DFT results

With rSCAN, we obtain for rock salt boron phosphide a volume of 10.0 Å³/atom. Measurements on BP (F-43m) find a volume of 11.68 Å³/atom (diffraction). Calculations on tetragonal Sc$_4$AlN$_5$ (I4/m, no. 87) with PET-OMat-S (machine-learned potential) yield a volume of 11.0 Å³/atom. With DFT (PBEsol), we obtain for Bi4Se3O4 (Amm2) a volume of 19.4 Å³/atom. With PBEsol+D3, we obtain for CN (Pnnm) (-4.5% biaxial strain in the (010) plane) a volume of 5.7 Å³/atom.